Calculated properties

EuCdGeSe$_{4}$ (space group No. 40) / BEEF-vdW / mean atomic volume: 29 Å3/atom
calcium copper oxide (Ca$_{2}$CuO$_{3}$) (space group No. 71) / HSE06, Reuss's bound, as under hydrostatic pressure / incompressibility: 117 GPa
rock-salt PbTe / optB88-vdW / G$_{iso}$: 24.7 GPa / isotropic Young's modulus: 61.7 GPa / isotropic transverse contraction ratio: 0.248 / single-crystal elastic constant C11: 113 GPa / single-crystal elastic constant C12: 4.9 GPa / single-crystal elastic constant C13: 4.9 GPa [experiment: shear modulus = 21.1 GPa (rock salt, ultrasonic sound velocity), Young's modulus = 56 GPa (cubic, polycrystal, 293 K), Poisson's ratio = 0.28 (300 K, ultrasonic pulse-echo), C11 = 108 GPa (303.2 K, measured by Houston et al.), C12 = 7.7 GPa (altaite, 298 K)]
beta-Nb$_{3}$Br$_{8}$ / rev-vdW-DF2 / length of lattice vector a: 7.082 Å / c: 38.827 Å [experiment: a = 7.08, c = 38.975 Å (diffraction)]